First-principles data

Ti2Mg in C2/m was studied in MS-B86bl, where its volume equals 19.1 Å^3/atom.
hexagonal Cr<sub>3</sub>Ta<sub>4</sub> in P6/mmm, hexagonal (+3.6% [0001] uniaxial strain) was studied in BEEF-vdW, where its volume equals 15.9 Å^3/atom.
Within PET-MAD-S 1.6 (machine-learned potential), tetragonal Ti<sub>4</sub>N<sub>3</sub> in I4/mmm, tetragonal is found to have a volume of 10.7 Å^3/atom.
tetragonal PbS<sub>2</sub> in P4<sub>2</sub>/mnm, tetragonal was studied in PET-OMat-S (machine-learned potential), where its volume equals 27.6 Å^3/atom.
Within PET-MAD-S 1.6+D3(BJ) (machine-learned potential), monoclinic Ca<sub>6</sub>S<sub>5</sub> in C2/m, monoclinic is found to have a volume of 24.5 Å^3/atom.
orthorhombic MgBaS<sub>2</sub> in Cmcm, orthorhombic was studied in hybrid DFT (HSE06), where its volume equals 26.3 Å^3/atom.
Within optB88-vdW, CrB-type YGe (-3.6% [100] uniaxial strain) is found to have a volume of 23.0 Å^3/atom.
Within hybrid DFT (HSE06), orthorhombic Zn<sub>2</sub>Ca<sub>2</sub>Ba in Cmmm, orthorhombic is found to have a volume of 34.9 Å^3/atom.
GeSi6C in R3m (+2.4% uniaxial strain along [1-100]) was studied in hybrid DFT (HSE06), where its volume equals 18.3 Å^3/atom.
orthorhombic BiCuRb<sub>2</sub> in Cmcm, orthorhombic was studied in SG4, where its volume equals 37.0 Å^3/atom.
Within SevenNet-l3i5 (machine-learned potential), tetragonal Ni<sub>3</sub>CaB in P4mm, tetragonal is found to have a volume of 12.6 Å^3/atom.
Within DFT (r2SCAN), trigonal Al<sub>3</sub>CuPd<sub>2</sub> in P-3m1, trigonal is found to have a volume of 13.8 Å^3/atom.
In5GaAs2Sb4 in C2 (+4.5% biaxial strain in the (001) plane) was studied in HISS, where its volume equals 32.7 Å^3/atom.
AlSiCN in P3m1 (-0.8% uniaxial strain along [11-20]) was studied in DFT (r2SCAN), where its volume equals 10.3 Å^3/atom.
Within PBEsol+D3(BJ), tetragonal Al<sub>3</sub>In<sub>2</sub>PAs<sub>4</sub> in I-4m2, tetragonal is found to have a volume of 23.6 Å^3/atom.
Within DFT-PBEsol, orthorhombic ordered Si<sub>0.5</sub>Ge<sub>0.5</sub> in Fmmm, orthorhombic (under biaxial strain of -1% in the (001) plane) is found to have a volume of 22.3 Å^3/atom.
Within PET-OMAD-S (machine-learned potential), tetragonal GaInNa<sub>2</sub>Te<sub>4</sub> in I-4, tetragonal is found to have a volume of 35.3 Å^3/atom.
monoclinic TiZrHf<sub>2</sub>S<sub>4</sub>Se<sub>4</sub> in C2/m, monoclinic was studied in SevenNet-0+D3(BJ) (machine-learned potential), where its volume equals 21.9 Å^3/atom.
Within DFT-PBEsol, tetragonal VTiC<sub>2</sub> in P4/mmm, tetragonal is found to have a volume of 9.3 Å^3/atom.
Within PET-OMAD-S (machine-learned potential), hexagonal close-packed Ti (under biaxial strain of +1.5% in the (10-10) plane) is found to have a volume of 16.9 Å^3/atom. Experiment gives unstrained Ti (P63/mmc) a volume of 17.64 Å³/atom (diffraction).
tetragonal ZnCa<sub>3</sub>O<sub>4</sub> in I4/mmm, tetragonal was studied in vdW-DF, where its volume equals 13.6 Å^3/atom.
triclinic PbSnCd<sub>2</sub>PSb<sub>3</sub> in P1, triclinic was studied in TM, where its volume equals 32.3 Å^3/atom.
Within PET-OMat-S (machine-learned potential), orthorhombic CuSbS in Pmn2<sub>1</sub>, orthorhombic is found to have a volume of 19.9 Å^3/atom.
Within DFT (LDA), monoclinic AuSrO<sub>2</sub> in C2/m, monoclinic is found to have a volume of 15.1 Å^3/atom.
tetragonal ordered Mg<sub>0.8</sub>Zn<sub>0.2</sub>O in I4/m, tetragonal was studied in DFT (r2SCAN), where its volume equals 9.4 Å^3/atom.
Within DFT (LDA), rhombohedral Sn<sub>2</sub>AsS in R-3m, rhombohedral is found to have a volume of 22.7 Å^3/atom.
Within DFT (r2SCAN), ZrTaGaC in P-3m1 is found to have a volume of 15.5 Å^3/atom.
C40 NbSi2 in P6422 was studied in MACE-MPA-0 (machine-learned potential), where its volume equals 14.7 Å^3/atom. In the lab, it shows a volume of 14.60 Å³/atom (diffraction).
tetragonal AlCu<sub>2</sub>AgS<sub>4</sub> in I-42m, tetragonal was studied in PET-OMat-S (machine-learned potential), where its volume equals 19.5 Å^3/atom.
rhombohedral MgRb<sub>4</sub>P<sub>2</sub> in R-3m, rhombohedral was studied in DFT-PBEsol, where its volume equals 39.7 Å^3/atom.
Within mBEEF, MoN2 in P63/mmc is found to have a volume of 9.4 Å^3/atom.
orthorhombic Li<sub>2</sub>AuZr in Pmm2, orthorhombic was studied in WC, where its volume equals 18.0 Å^3/atom.